First-principles data

compound; space group; method; result; experiment
LaIrAsO; P4/nmm; DFT (r2SCAN); net spin moment 0.00 μB/atom; -
MnFeIn2O6; Pc; r²SCAN+U; net spin moment 0.40 μB/atom; -
LiMg2Ga; Fm-3m; DFT (PBE); cell volume per atom 18.6 Å³/atom; volume 17.72 Å³/atom (diffraction)
MnF3; R-3; r²SCAN+U; "largest atomic magnetic moment 3.94 Bohr magnetons; μ0M 0.87 T; energy change from FM to the most stable non-FM ordering 66 meV per magnetic atom"; MnF3 (monoclinic, C2/c): ordered moment 4 μB (for Mn, neutron diffraction)
HB3O5; Cmc2_1; DFT (PBE); "crystal density 2.89 g/cm3; formation energy with respect to competing phases 99 meV per atom; energy of cohesion 6.13 eV per atom"; -
As2TeSe2; R3m; r²SCAN+rVV10; cell volume per atom 24.7 Å³/atom; -
LuPdGe2; Immm; DFT (r2SCAN); E_form -0.69 eV per atom; -
MnSiN2; Pna2_1; DFT (r2SCAN); net spin moment 0.00 μB/atom; -